Task: estimate the optB86b-vdW result for a neutral vacant Mg site (VMg) in tetragonal Mg₂Pt₉Sb (P4/mmm) (24 atoms/cell).
Answer: average DOS within approximately ±0.4 eV of the Fermi level 0.701 states/eV per atom

Task: estimate the HSE06@PBE result for a neutral Mg-on-Cd antisite (MgCd) in monoclinic CdMg₂Te₄Zn (Cm) (32 atoms/cell).
Answer: calculated largest E_g near the Fermi energy 2.261 eV and calculated occupied-unoccupied gap 2.261 eV

Q: What does HSE06 give for the orthorhombic Co₆HfZn₅(0 1 0) surface (Cmmm) (12.2 Å thick film) (remark: doubtful: it includes the strain energy of another functional's geometry)?
A: The γ_surf is 1.9 J/m^2.

Task: estimate the r2SCAN result for As on the Te site (AsTe) in cubic HgKTeTl (F-43m) (substituted fraction x = 1/8).
Answer: calculated largest E_g near the Fermi energy 1.100 eV and calculated occupied-unoccupied gap 0.000 eV

Task: estimate the PET-MAD-S 1.6+D3(BJ) (machine-learned potential) result for monoclinic Al₂Se₅ (Cc).
Answer: formation enthalpy -0.7 eV atom⁻¹

Q: What does SevenNet-l3i5 (machine-learned potential) give for the tetragonal AlGaPd(1 0 0) surface (I4mm) (5.0 Å thick film)?
A: The γ_surf is 1.1 J/m^2.

As measured, CuS (P63/mmc) has a volume of 17.01 Å³/atom (diffraction).
Q: What does PBEsol give for cubic cupric sulfide (F-43m)?
A: The volume per atom is 17 A^3/atom.

Task: estimate the r2SCAN result for monoclinic BaCdGa₂Zn (C2).
Answer: calculated E_gap 0.0 eV

Task: estimate the TASK result for a sheet of WSSe (Pm) (1 layer).
Answer: valence band maximum below the vacuum level 5.4 eV

Q: What does LDA give for Te on the P site (TeP) (site 2 of 3) in monoclinic AlGaNP (Cm) (substituted fraction x = 1/9)?
A: The calculated occupied-unoccupied gap is 0.000 eV.

Q: What does PET-OMat-S (machine-learned potential) give for rhombohedral CoIr₃Ru₃ (R3m)?
A: The lowest zone-center optical phonon frequency (negative if imaginary) is 57.21 cm-1.

Q: What does HSE06+D3 give for a two-dimensional (2D) nanosheet of orthorhombic AlGaS₃ (Cmc2₁) (1 layer thick)?
A: The m_e* is 0.33 m₀.

Q: What does MACE-MPA-0 (machine-learned potential) give for hexagonal CoGeNb (P6₃mc)?
A: The volume per atom is 15 A^3/atom.

Task: estimate the r2SCAN result for Sc on the Ti site (ScTi) in monoclinic HfMoSi₆Ti (P2) (substituted fraction x = 1/4).
Answer: unit cell dimension a 4.770 Å, lattice constant b 6.594 Å, unit-cell edge length c 4.786 Å, average bond length at the dopant site (10 nearest neighbors) 2.738 Å and relative change in volume per atom 1.179 %

Q: What does r²SCAN+rVV10+SOC give for Nb on the Ti site (NbTi) (next to 12 Ti) in tetragonal Ti₄Zn (I4/mmm) (substituted fraction x = 1/20)?
A: The average DOS within approximately ±0.4 eV of the Fermi level is 1.137 states/eV per atom.

Q: What does WC give for the tetragonal Ag₂Al(1 0 0) surface (P4/nmm) (8.6 Å thick film)?
A: The E_vac − E_F is 4.2 eV.